{"compound": "TaBiP2O10", "space_group": "Pm", "method": "GGA-PBEsol", "remark": "doubtful: it includes the strain energy of another functional's geometry", "energy of formation [eV per atom]": -1.58}
{"compound": "MgCd2ZnSe4", "space_group": "Imm2", "method": "PBE+D3(BJ)", "energy of formation [eV per atom]": -0.72}
{"compound": "Pt2SnSi", "space_group": "Pmn21", "method": "PET-MAD-S 1.6 (machine-learned potential)", "energy of formation [eV per atom]": -0.60}
{"compound": "AlGa3N4", "space_group": "Pm", "method": "PET-MAD-S 1.6 (machine-learned potential)", "energy of formation [eV per atom]": -0.92}
{"compound": "HfGeSiN4", "space_group": "Pm", "method": "MACE-MPA-0 (machine-learned potential)", "energy of formation [eV per atom]": -0.85}
{"compound": "VSSe", "system": "2D sheet", "method": "GGA-PBE", "energy of formation [eV per atom]": -0.80}
{"compound": "MnAgGe", "space_group": "I4/mmm", "method": "GGA-PBEsol", "energy of formation [eV per atom]": 0.18}
{"compound": "CsScSeTe", "space_group": "Fmmm", "method": "PET-OMAD-S (machine-learned potential)", "energy of formation [eV per atom]": -1.29}
{"compound": "Al7P3As2Sb2", "space_group": "R3m", "method": "GGA-PBEsol", "energy of formation [eV per atom]": -0.34}
{"compound": "bismuth ferrite", "space_group": "R3c", "method": "WC", "remark": "not the ground state; doubtful: it includes the strain energy of another functional's geometry", "energy of formation [eV per atom]": -1.23}
{"compound": "CsCl-type IrGa", "space_group": "Pm-3m", "method": "LDA", "remark": "doubtful: it includes the strain energy of another functional's geometry", "energy of formation [eV per atom]": -0.39, "measured": "formation enthalpy -86.6 kJ/mol (298 K, direct synthesis calorimetry)"}
{"compound": "SnBi4Te7", "space_group": "P-3m1", "method": "MACE-MPA-0 (machine-learned potential)", "remark": "doubtful: it includes the strain energy of another functional's geometry", "energy of formation [eV per atom]": -0.28, "measured": "formation enthalpy -255.8 kJ/mol (298 K, EMF)"}
{"compound": "cubic ReO3", "space_group": "Pm-3m", "system": "started as Pm-3m", "method": "LDA", "energy of formation [eV per atom]": -1.94, "measured": "formation enthalpy -147 kcal/mol (298 K)"}
{"compound": "ScLuAl2O6", "space_group": "P-3m1", "method": "GGA-PBE", "energy of formation [eV per atom]": -3.30}
{"compound": "CdGePBi", "space_group": "R3m", "method": "SevenNet-l3i5 (machine-learned potential)", "energy of formation [eV per atom]": 0.03}
{"compound": "SnGeTe4", "space_group": "Cmc21", "method": "rev-vdW-DF2", "energy of formation [eV per atom]": -0.06}
{"compound": "Al4C2Sn", "space_group": "R3m", "method": "PET-MAD-S 1.6 (machine-learned potential)", "energy of formation [eV per atom]": 0.05}
{"compound": "NiPdSi2", "space_group": "Pmn21", "method": "GGA-PBE", "energy of formation [eV per atom]": -0.47}
{"compound": "GeSiO4", "space_group": "P21/c", "method": "r²SCAN", "energy of formation [eV per atom]": -2.33}
{"compound": "In5Al2P2As5", "space_group": "R3m", "method": "LDA", "energy of formation [eV per atom]": -0.28}
{"compound": "Mg4SSe3", "space_group": "Cm", "method": "PET-MAD-S 1.6 (machine-learned potential)", "energy of formation [eV per atom]": -1.52}
{"compound": "Pt2Sb", "space_group": "P4/nmm", "method": "SevenNet-l3i5 (machine-learned potential)", "energy of formation [eV per atom]": -0.28}
{"compound": "Fe2Rh2Hg5", "space_group": "Fmmm", "method": "GGA-PBE", "energy of formation [eV per atom]": 0.21}
{"compound": "GaAlNP", "space_group": "R3m", "method": "vdW-DF-cx", "remark": "doubtful: it includes the strain energy of another functional's geometry", "energy of formation [eV per atom]": -0.51}